Simulation summary

SnGeN₂ in R3m / PET-OMat-S (machine-learned potential) / min. optical phonon freq. at Γ (imag. as negative) 87.56 cm^-1
ScIn₃O₆ in P-3m1 / SevenNet-0+D3(BJ) (machine-learned potential) / atomic volume 13 A^3/atom
NbSbO₅ in Cc / MACE-MPA-0 (machine-learned potential) / heat of formation -2.1 eV atom⁻¹
VAlN in P4/nmm / r²SCAN (remark: doubtful: it includes the strain energy of another functional's geometry) / heat of formation -0.7 eV atom⁻¹
Pb₂FeTaO₆ in P4/mmm, lattice parameters set to Ba₂FeTaO₆ values / LAK / largest atomic spin magnetic moment 4.193 μ_B [experiment: unstrained Pb2FeTaO6 (alloy, R3m): ordered moment = 3.08 μB (for Fe, 10 K, neutron powder diffraction)]
1T-NbSe₂ in P-3m1, -1.5% equibiaxial strain in (0001) / GFN1-xTB (tight binding) / density of electronic states g(E) within roughly 0.2 eV on either side of the Fermi level 1.170 states/eV per atom / mean Fermi velocity ⟨v_F⟩ 2.237 10⁵ m/s / strain energy 1.888 meV/atom / mean biaxial stress (tension positive) -1.411 GPa
ZrSnS₄, ultrathin sheet, in-plane uniaxial ε = +2.4%, ⊥ shortest lattice translation, other dimensions kept constant / HSE06@PBE / computed E_g^dir 1.772 eV
Li₂IrOsO₆ in R-3 / GGA-PBE / computed band-gap energy 0.0 eV